Calculated properties

Ba₂ZrPbO₆ (space group Fm3̄m), biaxially strained by +0.75% in the (111) plane by PET-OMat-S (machine-learned potential) → energy difference ΔE with respect to the unstrained lattice 1.266 meV per atom, average of the two in-plane principal stresses (tension taken as positive) 1.715 GPa
SnMoSe4 (space group P2/m) by LDA → electronic DOS in a window of about ±0.2 eV centered on the Fermi energy 0.557 states/eV per atom
Al₈P₃As₅ (space group Cm), Cm ordering, 54% unlike pairs by GFN1-xTB (tight binding) → energy difference ΔE with respect to the Cm arrangement having 46% dissimilar-atom pairs -1.634 meV per atom
Ge₂BiGaTe₅ (space group P3m1), uniaxially strained by +1% along [11̄00] by rev-vdW-DF2 (remark: doubtful: the cells may differ in a second way, such as a distortion that only some of them made, so their differences needn't come from the stated change) → electronic DOS in a window of about ±0.2 eV centered on the Fermi energy 0.386 states/eV per atom, energy difference ΔE with respect to the unstrained lattice -0.590 meV per atom
zinc-blende CdS (space group F4̄3m), biaxially strained by -1.5% in the (110) plane by PBEsol (remark: doubtful) → average high-frequency dielectric constant 6.433, long-wavelength index of refraction (isotropic average) 2.536 [measured: unstrained CdS (hawleyite, F-43m): refractive index 2.5 (at 589 nm); unstrained CdS (zincblende, F-43m): electronic permittivity 5.27]
C54-TiSi₂, uniaxially strained by -2% along [001] by PET-OMAD-S (machine-learned potential) → energy difference ΔE with respect to the unstrained lattice 6.539 meV per atom, uniaxial stress (+ tensile, − compressive) -7.828 GPa
LaLuAl₂O₆ (space group I4̄2m), +2% biaxial (001) strain at constant perpendicular cell length by SevenNet-l3i5 (machine-learned potential) → energy difference ΔE with respect to the unstrained lattice 10.04 meV per atom, average of the two in-plane principal stresses (tension taken as positive) 7.274 GPa
Cd3HgZn2Se6 (space group P3m1) by Stillinger-Weber (force field) → GH 27.76 GPa, Hill-averaged Young's modulus 71.75 GPa, elastic modulus C11 103.8 GPa, elastic modulus C12 41.42 GPa, elastic modulus C13 34.39 GPa, elastic modulus C33 92.57 GPa
CoSbS (space group P213), -2.4% biaxial strain in the (001) plane by MACE-MPA-0+D3(BJ) (machine-learned potential) (remark: without LO-TO splitting) → highest optical phonon frequency at Γ 361 cm-1
Li2I3 (space group R-3c), at 8 GPa by MACE-MPA-0 (machine-learned potential) (remark: doubtful: it relaxed to a cell whose proportions differ from the given one's by over 8%) → average volume per atom 23.6 Å³/atom
Mg₂SSe (space group P4̄m2), +3.6% biaxial (001) strain at constant perpendicular cell length by LDA → energy difference ΔE with respect to the unstrained lattice 19.97 meV per atom, average of the two in-plane principal stresses (tension taken as positive) 3.732 GPa
ScInN₂ (space group P4/mmm), pressurized to 4.5 GPa by PBE (remark: without LO-TO splitting) → highest optical phonon frequency at Γ 511 cm-1
VNbCP (space group P6̄m2), biaxially strained by -2.4% in the (101̄0) plane by PBE → electronic DOS in a window of about ±0.2 eV centered on the Fermi energy 0.381 states/eV per atom, energy difference ΔE with respect to the unstrained lattice 20.07 meV per atom, average of the two in-plane principal stresses (tension taken as positive) -11.18 GPa
cubic CsPbCl₃ by RPBE → GH 8.75 GPa, Hill-averaged Young's modulus 22.69 GPa, elastic modulus C11 40.04 GPa, elastic modulus C12 7.88 GPa, elastic modulus C44 5.68 GPa [measured: shear modulus 5.67 GPa (cubic perovskite, 323 K, Hill average of single-crystal constants, pulse ultrasonic elastic constants), C44 5.04 GPa (by ultrasound)]
Au₄InSb (space group F4̄3m) by SCAN → computed band gap 0.00 eV
BaPbTi2O6 (space group P4/mmm) by vdW-DF-cx → computed band gap 1.84 eV
MgScGaO4 (space group R3m) by PBEsol → a 3.299 angstrom, unit cell dimension c 25.05 angstrom, mass density 4.283 g/cc, average nearest-neighbor distance ⟨dNN⟩ 1.971 angstrom, distance from gallium to the closest atom in its first coordination shell 1.906 angstrom, distance from gallium to the furthest atom in its first coordination sphere 1.969 angstrom
GdScTe₂ (space group R3̄m) by PBEsol → average electron speed at the Fermi level 3.001 10⁵ m/s, largest local spin magnetic moment μ_spin 6.676 μ_B
β-CuBr by GFN1-xTB (tight binding) → GH 11.63 GPa, Hill-averaged Young's modulus 32.36 GPa, elastic modulus C11 65.70 GPa, elastic modulus C12 42.80 GPa, elastic modulus C13 39.19 GPa
MoP (space group P6₃/mmc) by LDA → E_f -0.72 eV atom⁻¹
HgZn₃S₄ (space group Cm) by PBEsol → computed lowest direct bandgap 1.156 eV
HfZrSe4 (space group P-4m2) by MACE-MPA-0 (machine-learned potential) → lowest ω_opt(Γ) (< 0 if imaginary) -29.34 cm-1
AuCu2Sn (space group Pmmn) by PET-OMat-S (machine-learned potential) → E_f -0.04 eV atom⁻¹
TiTaRu₂ (space group P4/mmm), biaxially strained by +0.5% in the (001) plane by r²SCAN → out-of-plane strain normal to (001) -0.762 %